Zn12CoMn in Cmmm was studied in DFT (PBE), where its volume equals 15 Å³ per atom.
ordered In0.5Ga0.25Al0.25P in P3m1 (ordered P3m1 structure with 30% unlike-atom pairs) was studied in GFN1-xTB (tight binding), where its volume equals 24 Å³ per atom.
ZrSi5N8 in Pm was studied in DFT (PBE), where its hole mass (harmonic mean over directions) equals 1.205 m_e.
Within PET-OMat-S (machine-learned potential), ordered Ga0.625Al0.375N in Cm ([001] axis strained uniaxially by -1%) is found to have an energy relative to the unstrained cell of 0.905 meV/atom and a uniaxial stress, positive in tension of -2.573 GPa.
Within DFT (PBEsol), Co4NbTi in Pmma is found to have a longest distance from Nb to its first shell of neighbours of 2.891 Å.
Within HSE06@PBE, ordered KTa0.5Nb0.5O3 in P4/mmm is found to have a calculated smallest direct gap of 3.741 eV.
Within PBE+D3(BJ), ordered W0.25Mo0.75S2 in P-6m2 ([11-20] axis strained uniaxially by +0.75%) is found to have a hole mass (harmonic mean over directions) of 0.697 m_e, an energy relative to the unstrained cell of 0.657 meV/atom and a uniaxial stress, positive in tension of 1.685 GPa.
β-Co was studied in DFT-LDA, where its mean Fermi velocity equals 3.436 10⁵ m/s, its shear modulus (Hill average) equals 124.2 GPa, its largest spin moment on one atom equals 1.512 μB, its energy relative to the hcp structure equals 24.10 meV/atom, its transverse speed of sound in a polycrystal equals 3.568 km/s and its elastic Debye temperature equals 549.8 K. When it is measured, the Debye temperature is 410 K (cubic). When Co (P63/mmc) is measured, the shear modulus is 78.5 GPa (298 K) and the transverse speed of sound is 3.1 km/s (293 K). When Co (cubic close-packed (fcc), nanocrystalline, Fm-3m) is measured, the ordered moment is 1.8 μB (film, 21.6 nm, for Co, 300 K, SQUID magnetometry).
Within DFT (PBEsol), Sc2InAlN4 in Pmmm (at 20 GPa) (remark: without LO-TO splitting) is found to have a highest zone-center phonon of 714 cm⁻¹.
Within DFT-LDA, B6N5P in Cm (+2.4% biaxial strain parallel to (001)) is found to have an electron effective mass of 0.45 electron masses.
Within HSE06@PBE, ZrSnSe4 in I-4 (+2% biaxial strain parallel to (001)) is found to have a calculated smallest direct gap of 2.140 eV.
ordered AgAl0.5Ga0.5S2 in I-4 was studied in r2SCAN meta-GGA, where its lowest optical phonon at the zone centre (negative if imaginary) equals 36.00 cm⁻¹.
Within DFT (PBE), Cu in Fm-3m (at 5 GPa) is found to have a density of states within about 0.2 eV of the Fermi level of 0.292 states/eV per atom and a mean Fermi velocity of 10.99 10⁵ m/s.
Within r2SCAN meta-GGA, Hf7NbSi8 in Pmmm is found to have a formation energy of -0.4 eV per atom.
Within revPBE, PtPdSi2 in Pmn21 (+2.4% uniaxial strain along [100]) is found to have a calculated band gap of 0.0 eV.
Within DFT (PBEsol), ordered Sn0.5Ge0.5Te in P2/m (ordered P4/mmm structure) is found to have a lattice constant a of 7.504 Å, a lattice constant b of 4.301 Å, a lattice constant c of 10.62 Å, a density of 6.489 g/cm³ and a mean distance to the nearest neighbour of 3.052 Å.